Calculated properties

HSE06 run on europium(II) iodide (010) surface (space group Pbca), film thickness 14.8 Å finished: calculated bandgap energy = 3.33 eV
HSE06 run on Hf8Co4Sn3Sb (space group Cm) finished: calculated bandgap energy = 0.00 eV
LDA run on CaGaAl2, (001) surface slab, ≈11-Å-thick layer, indices in the ordered crystal's lattice basis finished: calculated bandgap energy = 0.00 eV
HSE06 run on TiTa2NbC4 (space group I-4m2) finished: calculated bandgap energy = 0.00 eV
HSE06 run on purple plague (AuAl2) (space group Fm-3m), (311) surface, 12.7 Å film finished: calculated bandgap energy = 0.00 eV; vs lab value: bulk AuAl2 (Fm-3m): band gap = 0 eV (a metal, no gap)
PBEsol run on MgCu3O4 (space group Pm-3m) finished: calculated bandgap energy = 0.00 eV
HSE06 run on NbSn (010) surface (space group Cmcm), film thickness 10.2 Å finished: calculated bandgap energy = 0.00 eV
HISS run on BaLa2Co (space group P-3m1) finished: calculated bandgap energy = 0.00 eV
HSE06+D3(BJ) run on As3SeS2Cl3 (space group R3) finished: calculated bandgap energy = 1.88 eV
r2SCAN run on cesium hexafluorobromate (space group R-3m) finished: calculated bandgap energy = 4.06 eV
WC run on Zn2GeTe4 (space group I-42m), (101) surface, 16.0 Å film finished: calculated bandgap energy = 0.91 eV
HSE06 run on Sc3Pd2Al3Si (space group P-62m) finished: calculated bandgap energy = 0.00 eV
HSE06 run on Pd2NiSn4 (10-11) surface (space group R-3m), film thickness 14.4 Å finished: calculated bandgap energy = 0.00 eV
HSE06 run on SrScSn (100) surface (space group P4/nmm), film thickness 9.5 Å finished: calculated bandgap energy = 0.16 eV
HSE06 run on MoIr8 (100) surface (space group I4/mmm), film thickness 4.1 Å finished: calculated bandgap energy = 0.00 eV
HSE06 run on Ag3Cu (space group P4/nmm), (001) surface, 15.3 Å film finished: calculated bandgap energy = 0.00 eV
HSE06 run on CuAgB2C8N8 (space group F-43m) finished: calculated bandgap energy = 4.80 eV
PBEsol0 run on B2 barium telluride finished: calculated bandgap energy = 2.04 eV
HSE06 run on HgZn4SeTe4 (11-20) surface (space group R3m), film thickness 4.3 Å finished: calculated bandgap energy = 2.88 eV
HISS run on LaBS3 (100) surface (space group P2_1/m), film thickness 10.0 Å finished: calculated bandgap energy = 3.13 eV; vs lab value: bulk LaBS3 (Pna21): band gap = 3.18 eV
HSE06 run on BaTlSb (10-10) surface (space group P6_3mc), film thickness 8.4 Å finished: calculated bandgap energy = 0.58 eV
GW (G0W0 from r²SCAN) run on BiAlO3 (space group Pcca) finished: calculated bandgap energy = 3.66 eV
r²SCAN-L run on NiIn3 (space group P4_2/mnm) finished: calculated bandgap energy = 0.00 eV
HSE06 run on HgZn4S4Se (space group Imm2) finished: calculated bandgap energy = 2.17 eV
HSE06 run on Sc2CuGa2 (space group C2/m) finished: calculated bandgap energy = 0.00 eV
HISS run on ScIn4N5 (space group Cm), (010) surface, 5.3 Å film finished: calculated bandgap energy = 1.95 eV
PBEsol run on CdPbAsP (space group Cc), (010) surface, 12.9 Å film finished: calculated bandgap energy = 0.23 eV
r²SCAN+D3(BJ) run on Ti6TaIn5 (010) surface (space group Cmmm), film thickness 13.1 Å finished: calculated bandgap energy = 0.00 eV
r2SCAN run on lithium tungstate-IV finished: calculated bandgap energy = 4.17 eV; vs lab value: Li2WO4 (R-3): optical gap = 4.1 eV (direct allowed Tauc fit, UV-Vis Kubelka-Munk Tauc plot)
HISS run on WSi2C3, (010) film, about 14 Å thick (on the ordered crystal's own axes), with Sn for the outermost C finished: calculated bandgap energy = 0.00 eV
HSE06@PBE run on LiC2HO2 (010) surface (space group P-1), film thickness 14.1 Å finished: calculated bandgap energy = 4.50 eV
r2SCAN run on rhombohedral trinickel diselenide (10-10) surface, film thickness 5.1 Å finished: calculated bandgap energy = 0.00 eV